Computed values

compound & space group & lab value & method & volume per atom [Å3/atom] \\
\hline
ordered ZrCuAgIn₀.₅Al₀.₅ & P4̄m2 & - & MACE-MPA-0 (machine-learned potential) & 17.5 \\
tetradymite (Te₂Bi₂S) & R3̄m & volume = 32.29 Å³/atom (diffraction) & r2SCAN+D4 & 32.1 \\
TaNSe & R-3m & - & r2SCAN+D3(BJ) & 16.5 \\
LaNi4Ga & Cmmm & - & r²SCAN & 14.6 \\